First-principles data

According to HSE06, Er$_{2}$(SO$_{4}$)$_{3}$ (Pbcn) has a static ε$_{r}$ of 6.0. Measurements on Ba(Zn0.3333Nb0.6667)O3 (alloy) find a static permittivity of 41 (ceramic, microwave frequency). At the r²SCAN level, barium zinc niobium oxide (P$\bar{3}$m1) shows a static ε$_{r}$ of 52.3. According to r²SCAN, Pb$_{3}$CrO$_{6}$ (Cmc2$_{1}$) has a static ε$_{r}$ of 21.1. According to HSEsol, AsClF2 (Ama2) has a static ε$_{r}$ of 2.9. At the r2SCANh level, HgZn$_{2}$S$_{3}$ (Fdd2) shows a static ε$_{r}$ of 11.1. According to r2SCANh, perovskite LuGaO3 (Pnma) has a static ε$_{r}$ of 18.3. At the HSE06 level, rubidium metatitanate (Cmce) shows a static ε$_{r}$ of 8.6. At the HSE06 level, Mg$_{2}$SeS (P$\bar{4}$m2) shows a static ε$_{r}$ of 6.6. In the lab, CuAlO2 (R-3m) shows a static permittivity of 5.5 (single crystal, along c, polarized infrared reflectance). According to r2SCANh, 2H-copper(I) aluminate (P6$_{3}$/mmc) has a static ε$_{r}$ of 8.6. According to r2SCAN, with HSE06's ε∞, Sc2V3O8 (C2/m) has a static ε$_{r}$ of 17.5. According to HSEsol, K2Sn2O3 (I213) has a static ε$_{r}$ of 9.0. According to r2SCAN+D4, GeSiSe$_{3}$ (P2$_{1}$/c) has a static ε$_{r}$ of 16.1. At the r2SCAN+rVV10 level, wurtzite-stannite Ag$_{2}$HgSnS$_{4}$ shows a static ε$_{r}$ of 13.9. According to r²SCAN, calcium magnesium dioxide (R$\bar{3}$m) has a static ε$_{r}$ of 12.8. At the r2SCANh level, Tl$_{3}$NbO$_{4}$ (P6$_{3}$) shows a static ε$_{r}$ of 9.7. At the HSE06+D3 level, CuPt-ordered Ga$_{2}$AsP (R3m) shows a static ε$_{r}$ of 11.4.